Simulation summary

[HSE06] Tl4Pt2S2TeSe (space group Cm) (remark: doubtful): computed min. direct gap = 0.726 eV
[PBEsol] AlGaIn2P3Sb (space group #8), biaxially strained by -1% in the (001) plane: computed min. direct gap = 0.209 eV
[mBJ] NaGaO2 (space group I-42d), -3% biaxial strain in the (100) plane, other dimensions held: computed min. direct gap = 5.576 eV
[HSE06] Ga4CdZnO8 (space group #12), strained +3.6% in shear between [001] and [010]: computed min. direct gap = 2.680 eV
[PBE0-1/3] monoclinic HfO2, strained +2.25% in shear between [001] and [010]: computed min. direct gap = 7.261 eV [experiment: unstrained HfO2 (monoclinic, P21/c): smallest direct gap = 5.61 eV (powder, 300 K, diffuse reflectance)]
[TPSS] Na2K3RbAs2 (space group #156), uniaxial strain ∥ [11-20]: -1%: computed min. direct gap = 0.253 eV
[CAM-B3LYP] ScAg2F5 (space group #71), in the Ag2AlF5 lattice: computed min. direct gap = 6.646 eV
[r2SCAN+SOC] ZnCdTl2F6 (space group #123): computed min. direct gap = 4.251 eV